Within DFT (r2SCAN), MnPd7Ge2 [I4/mmm] is found to have a B_0 of 157 GPa.

ordered MgBr0.5Cl1.5 [R-3m] was studied in hybrid DFT (HSE06), where its computed direct gap E_g^dir equals 6.52 eV and its computed SOC-corrected band gap equals 6.45 eV.

In the lab, Na2UO4 (Pccn) shows a volume of 14.49 Å³/atom (diffraction). Na2UO4 [Pbca] was studied in DFT (r2SCAN), where its mean atomic volume equals 14 A^3/atom.

Within DFT (r2SCAN), Hf4NbSn3 [I4/mcm] is found to have an average QTAIM atomic volume of Hf of 17.6 Å^3, an average QTAIM atomic volume of Nb of 18.5 Å^3 and an average QTAIM atomic volume of Sn of 26.9 Å^3.

Within DFT (r2SCAN), Ce5NiPb3 [P6_3/mcm] is found to have a magnetization M of 0.7 μB/atom.

Hf3Co2Cu [P4/mmm] was studied in DFT (r2SCAN), where its computed SOC-corrected band gap equals 0.00 eV.

The Mössbauer hyperfine parameters of 121Sb in AcCuSb2 [P4/nmm] was studied in r2SCAN+rVV10, where its average isomer shift relative to InSb equals 0.22 mm/s.

Measurements on V2O5 (Pmmn) find a band gap of 2.3 eV. V2O5 [C2/m] was studied in r2SCAN+SOC, where its r2SCAN E_g w/ SOC equals 1.91 eV.

Within DFT (r2SCAN), YPdPt2Ga2 [P-3m1] is found to have an Y 4d contribution to N(E_F) in states per eV per Y atom of 0.43, a Pd 4d contribution to N(E_F) in states per eV per Pd atom of 0.21, a Pt 5d contribution to N(E_F) in states per eV per Pt atom of 0.20, a Ga 4s contribution to N(E_F) in states per eV per Ga atom of 0.045 and a Ga 4p contribution to N(E_F) in states per eV per Ga atom of 0.42.

CaMgSnAs2 [Cmc2_1] was studied in r2SCAN+rVV10, where its tin 5s occupation number per atom equals 1.7, its barycentre of the filled part of the Sn 5s band referenced to the valence band edge E_v equals -6.31 eV, its tin 5p occupation number per atom equals 2.3, its arsenic 4s occupation number per atom equals 1.7, its barycentre of the filled part of the As 4s band referenced to the valence band edge E_v equals -10.45 eV and its arsenic 4p occupation number per atom equals 4.5.

Within DFT (r2SCAN), Ba4InSn3 [Pmm2] is found to have a density of states at the Fermi level of 0.41 per eV per atom.

Cs2AgAmBr6 [Fm-3m] was studied in r2SCAN+rVV10, where its m_e* (DOS) equals 4.5 m_0, its effective conduction band density of states (300 K) equals 2.4e+20 cm⁻³, its energy separation to the next conduction band of the same spin equals 0.02 eV, its hole mass equals 1.9 m_0, its density of states effective mass of holes equals 2.9 m_0 and its valence band effective density of states N_v at room temperature equals 1.2e+20 cm⁻³.

Sr3Ag2Ge4 [C2/m] was studied in DFT (r2SCAN), where its modulus of rigidity equals 30.7 GPa, its tensile modulus equals 77.0 GPa, its Poisson ratio equals 0.25, its crystal density equals 5.54 g cm⁻³, its bulk modulus equals 49.8 GPa and its A^U equals 0.33.

LaZrTa3O11 [C2] was studied in hybrid DFT (HSE06), where its computed direct gap E_g^dir equals 5.07 eV, its computed SOC-corrected band gap equals 4.85 eV and its computed direct band gap with SOC equals 5.00 eV.

Within DFT (r2SCAN), Ca4Au10In3 [Cmce] is found to have a NN Au–Au separation of 2.80 Å, a closest Au–In contact distance of 2.83 Å and a closest Ca–Au contact distance of 2.90 Å.

Ni2Ru [C2/m] was studied in DFT (r2SCAN), where its Ni 3d contribution to N(E_F) in states per eV per Ni atom equals 1.04 and its Ru 4d contribution to N(E_F) in states per eV per Ru atom equals 1.06.

Within DFT (r2SCAN), Sr2Fe2OSe2F2 [I4/mmm] is found to have a B/G of 1.83, a longitudinal sound velocity of 4.89 km s⁻¹, a transverse speed of sound of 2.75 km s⁻¹, an average sound velocity of 3.06 km s⁻¹, a Debye characteristic temperature of 352 K and a lower limit of lattice thermal conductivity of 0.86 W/(m K).

Within hybrid DFT (HSE06), Nb4Rh5Bi5 [I-4] is found to have a computed direct gap E_g^dir of 1.62 eV, a computed SOC-corrected band gap of 1.16 eV and a computed direct band gap with SOC of 1.56 eV.

LiCa2SiN3 [P2_1/c] was studied in DFT (r2SCAN), where its mean net atomic charge of Li from Bader analysis equals 0.87 e, its mean net atomic charge of Ca from Bader analysis equals 1.45 e, its mean net atomic charge of Si from Bader analysis equals 3.07 e and its mean net atomic charge of N from Bader analysis equals -2.28 e.

Within r2SCAN+rVV10 shifted to the HSE06 gap, AgCuTiTe3 [C2/m] is found to have a refractive index n (λ → ∞) of 4.26, a high-frequency dielectric constant ε_∞ of 18.2, an index of refraction n for 589 nm light of 3.65, a long-wavelength Δn of 0.767, a refractive-index anisotropy at 589 nm of 0.673 and a threshold energy for direct absorption of 1 per micrometer of 0.71 eV.

Sm3FeO6 [Cmc21] was studied in r2SCAN+U, where its mean net atomic charge of Sm from Bader analysis equals 2.19 e, its mean net atomic charge of Fe from Bader analysis equals 1.73 e and its mean net atomic charge of O from Bader analysis equals -1.38 e.

Tl3BiPa2O9 [P-3m1] was studied in DFT (r2SCAN), where its conduction-band effective mass parallel to the ab plane equals 4.7 m_0 and its conduction-band effective mass along c equals 32 m_0.

Within r2SCAN+U+rVV10, CuSeO3 [C2/m] is found to have a mean net atomic charge of Cu from Bader analysis of 1.27 e, a mean net atomic charge of Se from Bader analysis of 2.08 e and a mean net atomic charge of O from Bader analysis of -1.12 e.

Within DFT (r2SCAN), Hf2Pd2AlSb [I-42d] is found to have a hafnium 5d occupation number per atom of 2.9, a barycentre of the filled part of the Hf 5d band referenced to the valence band edge E_v of -2.29 eV, a palladium 4d occupation number per atom of 9.1, a barycentre of the filled part of the Pd 4d band referenced to the valence band edge E_v of -4.17 eV, an aluminum 3p occupation number per atom of 2.5 and a barycentre of the filled part of the Al 3p band referenced to the valence band edge E_v of -2.00 eV.